DFT results

zinc iron vanadium oxide Zn2FeV3O8 in R-3m; r2SCAN+U (remark: without LO-TO splitting); highest zone-center phonon: 696 cm-1
SrSeO4 in Cmcm; r2SCAN meta-GGA (remark: without LO-TO splitting); highest zone-center phonon: 895 cm-1
hafnium copper germanide HfCuGe in I4/mmm; r2SCAN meta-GGA (remark: without LO-TO splitting); highest zone-center phonon: 239 cm-1
AgMgCo2F8 in Amm2; r2SCAN+U (remark: without LO-TO splitting); highest zone-center phonon: 484 cm-1
Sr4Mn3O8Cl2 in I4/mmm; r2SCAN+U+rVV10 (remark: without LO-TO splitting); highest zone-center phonon: 639 cm-1
copper cobalt fluoride CuCoF7 in Imma; r2SCAN+U (remark: without LO-TO splitting); highest zone-center phonon: 802 cm-1
ordered Sr0.5Ca0.5CO3 in Pmc21; r2SCAN meta-GGA (remark: without LO-TO splitting); highest zone-center phonon: 1553 cm-1
ordered CuGaTe1.5S0.5 in C2; r2SCAN+rVV10 (remark: without LO-TO splitting); highest zone-center phonon: 309 cm-1
CuC10N4H4S4Cl2 in P-1; r2SCAN+rVV10 (remark: without LO-TO splitting); highest zone-center phonon: 3234 cm-1
rubidium holmium oxide RbHoO2 in R-3m; r2SCAN meta-GGA (remark: without LO-TO splitting); highest zone-center phonon: 487 cm-1
Mg2GeO4 in Imma; r2SCAN meta-GGA (remark: without LO-TO splitting); highest zone-center phonon: 713 cm-1 [measured: Mg2GeO4 (Fd-3m): highest zone-centre phonon = 777 cm⁻¹ (powder, Raman)]
scandium vanadium oxide Sc6VO12 in R-3; r2SCAN meta-GGA (remark: has imaginary modes; without LO-TO splitting); highest zone-center phonon: 720 cm-1
samarium manganese gallium sulfide Sm3MnGaS7 in P63; r2SCAN meta-GGA (remark: without LO-TO splitting); highest zone-center phonon: 383 cm-1
MgC2S2O6F6 in R-3; r2SCAN+rVV10 (remark: without LO-TO splitting); highest zone-center phonon: 1248 cm-1
CdAs2O6 in P-31m; r2SCAN meta-GGA (remark: without LO-TO splitting); highest zone-center phonon: 753 cm-1
zinc silicide ZnSi64 in P-43m; r2SCAN meta-GGA (remark: without LO-TO splitting); highest zone-center phonon: 510 cm-1